Calculated properties

Crystal & Space group & Method & Remark & Result & experimental value \\
\hline
triclinic Gd7 O26 Ti8 & P1 & r2SCAN+U & - & elastic constant (C45) -3.6 GPa; elastic constant (C46) 4.7 GPa; elastic constant (C56) -3.0 GPa & - \\
tetragonal Al1 C1 Ge1 Sc2 & P4/mmm & r2SCAN meta-GGA & metallic, and in good metals electrons carry most of the heat & bulk over shear modulus 1.67; longitudinal sound speed 7.09 km/s; transverse sound speed 4.09 km/s; mean sound speed 4.54 km/s; Debye temperature 537 K; minimum lattice thermal conductivity 1.3 W/(m K) & - \\
trigonal Ag2 Au1 Pt3 & P$\bar{3}$m1 & r2SCAN meta-GGA & - & states at the Fermi level per eV per atom of its element (Pt 5d) 0.57; states at the Fermi level per eV per atom of its element (Ag 4d) 0.042; states at the Fermi level per eV per atom of its element (Au 5d) 0.080 & - \\
monoclinic Cr2 O7 Y2 & C2/m & r2SCAN meta-GGA & - & mean spins with what they induce (Cr) 1.89 μB & - \\
tetragonal Ir2 Mg2 P1 & P4/mbm & r2SCAN meta-GGA & - & interband ε2 (0.5 eV) 66; interband ε2 (0.75 eV) 25; interband ε2 (1 eV) 16; interband ε2 (1.25 eV) 13; interband ε2 (1.5 eV) 9.2; interband ε2 (2 eV) 8.6 & - \\
hexagonal Cl2 Gd1 H1 & P6$_3$/mmc & r2SCAN+rVV10 & - & mean Bader basin volume (Gd) 15.3 Å³; mean Bader basin volume (H) 7.1 Å³; mean Bader basin volume (Cl) 28.8 Å³ & - \\
monoclinic Ag1 Au1 Te4 & P2/c & r2SCAN+rVV10 & - & interband ε2 (3 eV) 9.7; interband ε2 (5 eV) 6.8 & - \\
SrNiP2O7 & P21/c & r2SCAN+U & - & mean Bader basin volume (Sr) 16.7 Å³; mean Bader basin volume (Ni) 10.0 Å³; mean Bader basin volume (P) 2.8 Å³; mean Bader basin volume (O) 15.1 Å³ & - \\
triclinic B3 C4 Y4 & P$\bar{1}$ & r2SCAN meta-GGA & - & interband ε2 (0.5 eV) 10; interband ε2 (0.75 eV) 7.2; interband ε2 (1 eV) 7.2; interband ε2 (1.25 eV) 7.7; interband ε2 (1.5 eV) 8.0; interband ε2 (2 eV) 9.0 & - \\
triclinic Nb2 O5 & P$\bar{1}$ & r2SCAN shifted to the HSE06 gap & - & refractive index at 589 nm (along a) 2.26; refractive index at 589 nm (at 26° from b) 2.26; refractive index at 589 nm (at 27° from c) 2.32 & Nb2 O5 (B, C2/c): refractive index 2.64 (at 632.8 nm) \\
1T-PdSe2 & P-3m1 & HSE06 hybrid DFT & - & calculated band gap 0.00 eV & PdSe2 (layered pentagonal, Pbca): band gap 0.49 eV (300 K, photoconductor spectral response) \\
tetragonal Ga4 Nb1 Ni5 & P4/mmm & r2SCAN meta-GGA & - & states at the Fermi level per eV per atom of its element (Nb 4d) 1.07; states at the Fermi level per eV per atom of its element (Ni 3d) 0.57; states at the Fermi level per eV per atom of its element (Ga 4s) 0.046; states at the Fermi level per eV per atom of its element (Ga 4p) 0.23 & - \\
SrZnAsI & R-3m & r2SCAN+rVV10 & - & distance to the next valence band 0.00 eV & - \\
Ag3Fe(AsO4)2 & C2/m & HSE06 hybrid DFT & - & calculated band gap 2.46 eV & - \\
tetragonal Cl1 I5 Pa1 Rb2 & I4mm & r2SCAN+rVV10 & - & electron mass (in the ab plane) 36 m_e; electron mass (along c) 20 m_e & - \\
La2RhAgBi4 & P-4m2 & r2SCAN+rVV10 & - & field gradient Vzz (Ag) 2.49 ×10²¹ V/m²; field gradient's asymmetry (Ag) 0.00 & - \\
trigonal Cd1 Hg1 S2 & P3m1 & r2SCAN+rVV10 & - & mean Bader basin volume (Hg) 25.0 Å³; mean Bader basin volume (Cd) 20.6 Å³; mean Bader basin volume (S) 27.9 Å³ & - \\
Sc3Ni4P4 & Immm & r2SCAN meta-GGA & - & bulk modulus 162 GPa & - \\
orthorhombic Ca1 Si1 & Cmcm & r2SCAN meta-GGA & - & energy of formation -0.59 eV per atom & - \\
tetragonal Ag1 Ca1 Ga2 Zn1 & I$\bar{4}$m2 & r2SCAN meta-GGA & - & bulk modulus 67 GPa & - \\
tetragonal Au4 Ba2 Sn1 Zn3 & P$\bar{4}$m2 & r2SCAN meta-GGA & - & states at the Fermi level per eV per atom of its element (Ba 5d) 0.55; states at the Fermi level per eV per atom of its element (Au 5d) 0.050; states at the Fermi level per eV per atom of its element (Zn 3d) 0.004; states at the Fermi level per eV per atom of its element (Sn 5s) 0.025; states at the Fermi level per eV per atom of its element (Sn 5p) 0.51 & - \\
MnNi2PtN & P4/mmm & r2SCAN meta-GGA & - & energy of formation -0.31 eV per atom & - \\
rhombohedral Al2 Cl8 Cs1 In1 & R$\bar{3}$ & r2SCAN+rVV10 & - & mean Bader basin volume (Cs) 37.3 Å³; mean Bader basin volume (In) 32.2 Å³; mean Bader basin volume (Al) 4.5 Å³; mean Bader basin volume (Cl) 35.1 Å³ & - \\
Ti8C3ON3 & R-3m & r2SCAN meta-GGA & - & resistivity times mean free path along worst axis 12.5 ×10⁻¹⁶ Ω m² & - \\